Crystal  Space group  System  Method  Remark  Volume [Å³ per atom]  measured
monoclinic Ti$_{2}$Ni$_{2}$SiGe  P2$_{1}$/m  under an applied pressure of 4 GPa  DFT-r2SCAN  -  13  -
trigonal GaAl$_{2}$P$_{3}$  P3m1  -  DFT-r2SCAN  -  20  -
trigonal W$_{2}$MoSiC$_{4}$  P3m1  ordering with P3m1 symmetry, 40% of pairs unlike  DFT-r2SCAN  -  12  -
orthorhombic ordered Hf$_{0.125}$Zr$_{0.875}$  Immm  (100)-plane biaxial strain: -1.2%  PET-OMAD-S (machine-learned potential)  -  22  -
tetragonal VNbO$_{4}$  P-4m2  -  TPSS  -  10  -
Mg3Zn3Se5Te  P3m1  -  SevenNet-0 (machine-learned potential)  -  26  -
tetragonal KAlTe$_{2}$  P4$_{2}$/m  (001)-plane biaxial strain: -3%  MACE-MPA-0+D3(BJ) (machine-learned potential)  -  43  -
RhNiPd4  Amm2  -  vdW-DF2  -  16  -
tetragonal Hf$_{3}$MnPd$_{12}$  P4/mmm  -  DFT-PBEsol  -  15  -
tetragonal Mn$_{2}$NiIn$_{3}$  P4/mmm  -  DFT-PBEsol  -  16  -
SiH3BrClF  Pnma  -  HSE06+D3(BJ)  -  19  -
Fe3Al2Si  P-3m1  +2% biaxial strain in the (0001) plane  DFT-r2SCAN  doubtful  11  -
tetragonal MoIr$_{3}$  I4/mmm  -  SevenNet-0 (machine-learned potential)  -  15  MoIr3 (P63/mmc): volume = 14.29 Å³/atom (diffraction)
W4Ir2PtAg  Pmm2  +1% biaxial strain in the (001) plane  PET-MAD-S 1.6 (machine-learned potential)  -  15  -
hexagonal BI$_{3}$  P6$_{3}$/m  under an applied pressure of 8 GPa  r2SCAN+D3(BJ)  -  27  BI3 (P63/m) at ambient pressure: volume = 38.96 Å³/atom (diffraction)
CaLaPt2Ni6B2  P6/mmm  -  DFT-r2SCAN  -  13  -